{"formula": "ScNiGa", "sg": "P6_3/mmc", "xc": "PET-OMat-S (machine-learned potential)", "incompressibility [GPa]": 104}
{"formula": "Ag4LaY", "sg": "F-43m", "xc": "HSE", "incompressibility [GPa]": 65}
{"formula": "SnPt2Se6", "sg": "C2/m", "xc": "rVV10", "incompressibility [GPa]": 43}
{"formula": "Al3InN4", "sg": "P-43m", "xc": "GGA-PBEsol", "incompressibility [GPa]": 183}
{"formula": "Co2Al2PbSi", "sg": "Imma", "xc": "MACE-MPA-0 (machine-learned potential)", "incompressibility [GPa]": 104}
{"formula": "ZnPbSn2S2Se2", "sg": "P2/m", "xc": "GGA-PBEsol", "incompressibility [GPa]": 53}
{"formula": "SrCaAuAs", "sg": "F-43m", "xc": "GGA-PBEsol", "incompressibility [GPa]": 52}
{"formula": "KGaO2", "sg": "I-42d", "xc": "LDA", "incompressibility [GPa]": 76}
{"formula": "In4AsPBi2", "sg": "I-4", "xc": "GGA-PBEsol", "incompressibility [GPa]": 46}
{"formula": "In3GaAl3P7", "sg": "R3m", "xc": "GGA-PBEsol", "incompressibility [GPa]": 77}
{"formula": "PtSeO4", "sg": "I-4", "xc": "MACE-MPA-0 (machine-learned potential)", "incompressibility [GPa]": 42}
{"formula": "WZnAl2", "sg": "I4/mmm", "xc": "MACE-MPA-0 (machine-learned potential)", "incompressibility [GPa]": 149}
{"formula": "Ba3Sc2ZrSO8", "sg": "C2/m", "xc": "MACE-MPA-0 (machine-learned potential)", "incompressibility [GPa]": 115}
{"formula": "CdZrIrNi", "sg": "F-43m", "xc": "SevenNet-l3i5 (machine-learned potential)", "incompressibility [GPa]": 160}
{"formula": "VGe2I6", "sg": "C2/m", "xc": "rVV10", "incompressibility [GPa]": 21}
{"formula": "PtSn2S5Se", "sg": "P3m1", "xc": "rVV10", "incompressibility [GPa]": 41}
{"formula": "Ca3SnF2", "sg": "Cmcm", "xc": "PET-MAD-S 1.6 (machine-learned potential)", "incompressibility [GPa]": 41}
{"formula": "PtAu2Cu9", "sg": "P-3m1", "xc": "EAM (force field)", "incompressibility [GPa]": 100}
{"formula": "BeCd3Se2Te2", "sg": "C2", "xc": "GGA-PBEsol", "incompressibility [GPa]": 51}
{"formula": "NiAl", "sg": "C2/m", "xc": "r²SCAN", "incompressibility [GPa]": 169, "observed": "NiAl (Pm-3m): bulk modulus 158 GPa"}
{"formula": "HfSiC2", "sg": "Pmn2_1", "xc": "PET-MAD-S 1.6 (machine-learned potential)", "incompressibility [GPa]": 207}
{"formula": "WMoCoAl", "sg": "F-43m", "xc": "HSE", "incompressibility [GPa]": 244}
{"formula": "BiPO4", "sg": "I4_1/a", "xc": "GGA-PBEsol", "incompressibility [GPa]": 150, "observed": "BiPO4 (monazite-type monoclinic (phase II), P21/c): bulk modulus 101 GPa (300 K, high-pressure powder XRD)"}
{"formula": "CaInCrF6", "sg": "P312", "xc": "GGA-PBEsol", "incompressibility [GPa]": 33}